First-principles data

| formula | symmetry | system | experimental value | functional | result |
|---|---|---|---|---|---|
| TaMoS4 | P-6m2 | -1.2% biaxial strain in the (0001) plane | - | PBE+D3(BJ) | lattice constant a 3.188 Å; lattice constant c 12.04 Å; density 6.348 g/cm³; mean distance to the nearest neighbour 2.424 Å; shortest distance from Mo to its first shell of neighbours 2.406 Å; longest distance from Mo to its first shell of neighbours 2.406 Å |
| NaH | Fm-3m | - | a = 4.879 Å (fcc), density = 1.364 g/cm³ | GGA-PBEsol | lattice constant a 4.792 Å; density 1.449 g/cm³; mean distance to the nearest neighbour 2.396 Å |
| SnSSe | #12 | +2% uniaxial strain along [010] | SnSSe (alloy, P-3m1): band gap = 1.59 eV (nanostructure, diffuse reflectance) | GW (G0W0@PBEsol) | theoretical band gap 1.0 eV |
| Ni5AuSn2 | Amm2 | -4.5% uniaxial strain along [010], other dimensions held | - | PBEsol+SOC | theoretical band gap 0.0 eV |